With PET-OMAD-S (machine-learned potential), we obtain for YTe (P-6m2) an average volume per atom of 28.3 Å^3/atom. Measurements on YTe (Fm-3m) find a volume of 28.30 Å³/atom (diffraction).

Calculations on SnSi4C2Ge3 (Cm) (biaxial ε∥ = +1%, (001) plane) with PBEsol yield an average volume per atom of 17.6 Å^3/atom.

Calculations on MoSeTe (P-6m2) (biaxial ε∥ = -4.5%, (0001) plane) with LDA yield an average volume per atom of 20.2 Å^3/atom.

With PBEsol, we obtain for paraelectric LiNbO3 (R-3c) an average volume per atom of 10.6 Å^3/atom. Measurements on LiNbO3 (R-3c) find a volume of 10.29 Å³/atom (diffraction).

With rev-vdW-DF2, we obtain for Sn5Cu3O8 (P4mm) (biaxial ε∥ = -2.25%, (001) plane) an average volume per atom of 16.1 Å^3/atom.

With PET-OMat-S (machine-learned potential), we obtain for WP2 (C2/m) (biaxial ε∥ = -0.5%, (001) plane) an average volume per atom of 14.8 Å^3/atom. As measured, unstrained WP2 (C2/m) has a volume of 14.60 Å³/atom (diffraction).

With PBE, we obtain for Mg3ZnO4 (Cmmm) an average volume per atom of 10.0 Å^3/atom.

With PET-OMat-S+D3(BJ) (machine-learned potential), we obtain for beta-NbPO5 (Pnma) (-1% [100] uniaxial strain) an average volume per atom of 15.0 Å^3/atom. Experiment gives unstrained NbPO5 (Pnma) a volume of 14.25 Å³/atom (diffraction).

With PBE, we obtain for TaW3 (Ama2) (+2.25% uniaxial strain along [001]) an average volume per atom of 17.0 Å^3/atom.

Calculations on Cs2V6O13 (C2/m) with PBE+U yield an average volume per atom of 13.7 Å^3/atom.

Calculations on WSnS4 (Imma) (biaxial ε∥ = -1%, (001) plane) with MACE-MPA-0 (machine-learned potential) yield an average volume per atom of 21.9 Å^3/atom.

Calculations on Ga2PI (R3m) with rev-vdW-DF2 yield an average volume per atom of 28.2 Å^3/atom.

Calculations on tetragonal WSi2 (I4/mmm) (-2.4% biaxial strain in the (001) plane) with PET-MAD-S 1.6 (machine-learned potential) yield an average volume per atom of 12.8 Å^3/atom. Experimentally, unstrained WSi2 (I4/mmm) has a volume of 13.48 Å³/atom (diffraction).

With PBE+D3(BJ), we obtain for MoReSe4 (P-6m2) an average volume per atom of 19.3 Å^3/atom.

Calculations on Ni8GeSi7 (Pm) (+4.5% [100] uniaxial strain) with PBEsol yield an average volume per atom of 12.0 Å^3/atom.

With r2SCAN, we obtain for inverse perovskite LiBaH3 an average volume per atom of 13.0 Å^3/atom.

Calculations on Co2PCl (P-4m2) with PBE yield an average volume per atom of 14.9 Å^3/atom.

Calculations on Ir3NiSi8 (Pmmm) with PBE yield an average volume per atom of 15.0 Å^3/atom.

Calculations on Ga3N2As (I-4m2) with PBE yield an average volume per atom of 15.1 Å^3/atom.

Calculations on gamma′-NbCo3 (pressure: 7.5 GPa) with LDA yield an average volume per atom of 11.1 Å^3/atom.

Calculations on BaSrTi2O6 (Fm-3m) (biaxial ε∥ = +1.2%, (110) plane) with CHGNet 0.3.0 (machine-learned potential) yield an average volume per atom of 12.9 Å^3/atom.

Calculations on Na2TaNbO6 (R3) with r2SCAN yield an average volume per atom of 12.8 Å^3/atom.

With vdW-DF-cx, we obtain for 1T-PtSe2 (P-3m1) an average volume per atom of 20.0 Å^3/atom. In the lab, PtSe2 (P-3m1) shows a volume of 20.18 Å³/atom (diffraction).

With optB88-vdW, we obtain for Ru2PtNi (P2/m) (at 12 GPa) an average volume per atom of 13.2 Å^3/atom.